Simulation summary

- C13PSi12 (I-4), (100) surface plane: r²SCAN surface energy σ 2.99 J/m^2
- Al3Te5Tl (P21): r²SCAN enthalpy of formation -0.53 eV/atom
- Ba2H3KO4Ti2 (I4/mmm): r²SCAN K_0 65 GPa
- Cl6InKTh (P-62c): HSE computed lowest direct bandgap 3.61 eV
- S2Sc2Te (Immm), temperature: 300, bands: hse06, carriers: electrons, doping: 19: perturbation theory (r2SCAN) electronic relative permittivity ε_el provided to AMSET 8.9
- Hf8O15 (P1): r²SCAN computed bandgap energy 1.74 eV
- ZnPtW2S8 (P42/mcm): r2SCAN with independent particles and HSE06's gap spread of the absorption onset energy E_onset between polarisations 0.22 eV, high-frequency dielectric constant ε_∞ in the independent-particle approximation 6.30, theoretical maximum solar cell efficiency for a film 500 nm thick 9.5 %, linear absorption coefficient at a wavelength of 589 nm 0.11 per μm
- CoSi3 (Im-3): r²SCAN enthalpy of formation 0.27 eV/atom
- ordered In0.5Al0.5P (I212121): r²SCAN V/N 22.9 Å³ per atom
- C12P2Y3 (P-3m1): rev-vdW-DF2 density ρ 3.67 g/cm³, E_hull (compound itself excluded from the hull) 25 meV per atom, N(E_F) 0.18 per eV per atom
- ordered BeTe0.25Se0.75 (P-43m), temperature: 300, grain: 20: Boltzmann equation in PET-MAD, on a structure that the potential relaxed and DFT didn't Tr(κ_L)/3 at 300 K (BTE, ML interatomic potential) 49.03 W/m-K, phonon thermal conductivity in the direction of highest conductivity at 300 K from Boltzmann transport calculations with an ML potential 49.03 W/m-K, lowest principal lattice thermal conductivity (LTC) at 300 K from a phonon BTE calculation with a machine learning potential (MLP) 49.03 W/m-K, ratio of maximum to minimum directional lattice thermal conductivity at 300 K from the Boltzmann transport equation with a machine learning interatomic potential 1.00, mean phonon thermal conductivity κ_ph at 300 K for isotopically pure material (Boltzmann transport, machine-learned force field) 72.45 W/m-K, avg. phonon linewidth/frequency (300 K, BTE, ML potential) 0.29 %
- Sc4HfTiN6 (C2): r²SCAN enthalpy of formation -2.13 eV/atom
- Ag2Mg5Cd3I18 (P1): self-consistent phonons (a learned potential corrected by r2SCAN+rVV10, on DFT's structure as the potential relaxed it when warm) temperature above which the structure is dynamically stable by SCPH with a machine-learning potential corrected to r2SCAN 0.0 K, degree of anharmonicity σ at 300 K from SCPH with a machine-learned potential corrected to r2SCAN, neglecting zero-point vibrations 0.35, static ω of the softest cell-doubling phonon (T = 300 K, SCPH, r²SCAN-corrected ML potential) 14 cm⁻¹, static SCPH frequency of the lowest zone-center optical mode at 300 K using an r2SCAN-corrected MLIP 22 cm⁻¹, SCPH static frequency of the lowest Γ-point optical mode (if polar) at 300 K with an r2SCAN-corrected MLIP 22 cm⁻¹, SCPH lowest static phonon frequency of the superlattice at 300 K with an interatomic potential corrected to the r2SCAN level 14 cm⁻¹
- H3Li2Rh (Immm): r²SCAN V/N 7.8 Å³ per atom
- C3Nb2Sc2Sn (P63/mmc): GGA-PBEsol modulus of rigidity 115 GPa, E 281 GPa
- 3C-AlN: HSE computed lowest direct bandgap 5.55 eV [measured: AlN (F-43m): smallest direct gap = 5.93 eV (film, spectroscopic ellipsometry)]
- rock-salt PbTe: derived from perturbation theory for the dielectric response (r2SCAN) largest principal refractive index 4.83, mean Born effective charge Z* of lead 5.77 e
- HfLa2N2O4Ti (P21): TASK computed smallest vertical gap minus fundamental gap at the TASK level 0.38 eV
- InAlAs2 (R3m): HSE computed bandgap energy 1.32 eV
- C16H20B2N2 (P21/c): G0W0 from r2SCAN computed direct–fundamental quasiparticle gap difference (G₀W₀, electron–hole interaction neglected) 0.11 eV
- Ag2ZnSiTe4 (I-4), temperature: 300, bands: hse06, carriers: electrons, doping: 19: phonons at Γ and the response to a field (r2SCAN+rVV10) static dielectric constant ε_s (AMSET input) 11.1, effective polar-mode energy E_po 21 meV
- Mo2S6Ta (Cmcm): anisotropic Eliashberg theory in r2SCAN superconducting transition temperature from anisotropic Eliashberg theory with the r2SCAN functional 1.1 K
- AgCuF5 (C2/c): r²SCAN modulus of rigidity 27 GPa, E 67 GPa
- YRh(BO3)2 (R32): r2SCAN, at 300 K with vibrations mean atomic volume at T = 300 K (r²SCAN, lattice vibrations included) 10.47 Å³ per atom
- CsHo2Te3 (P63/mmc): r²SCAN density ρ 6.66 g/cm³, N(E_F) 0.272 per eV per atom
- CuO (Pm-3m): r2SCAN+U largest local moment 0.51 μB, net magnetization 0.00 T, abs(P(E_F)) 0.00 %, energy by which FM order is favored over the best competing order -107 meV per magnetic atom [measured: CuO (C2/c): ordered moment = 0.6 μB (for Cu, approximate)]
- Sr2Y6SbSe7 (Fm-3m): GGA-PBEsol computed bandgap energy 0.00 eV
- Li2Mn5O10 (P-1): r2SCAN+U magnetic moment per atom 0.00 μ_B/atom
- GaGeSe (P3m1), (10-13) surface plane: r2SCAN+D4 surface energy σ 0.71 J/m^2
- O27Pt8Y8 (Cm): r²SCAN enthalpy of formation -2.23 eV/atom
- Ca2CsH6Rb (Fm-3m), temperature: 600, bands: hse06, doping: 21: Boltzmann transport at a constant relaxation time (r2SCAN's bands fitted to HSE06's, with spin-orbit coupling) Seebeck coefficient at 600 K and a hole concentration of 10²¹ cm⁻³ in the constant relaxation time approximation 186 μV/K, m*_cond (p = 10²¹ cm⁻³, T = 600 K) 2.33 mₑ, p-type Fermi surface complexity factor N_v*K* (10²¹ cm⁻³, 600 K) 2.5, power factor S²σ at optimal hole doping at 600 K for a relaxation time of 10 fs 42.0 μW/(cm K²), (S²σ)_max for hole doping along the highest-PF axis (CRTA, τ = 10 fs, T = 600 K) 42.0 μW/(cm K²), peak σS² along the most favourable axis relative to σS² along the least favourable axis at equal p-type doping (600 K) 1.0
- Cs3Al3OSe5 (P-1): r²SCAN K_0 13 GPa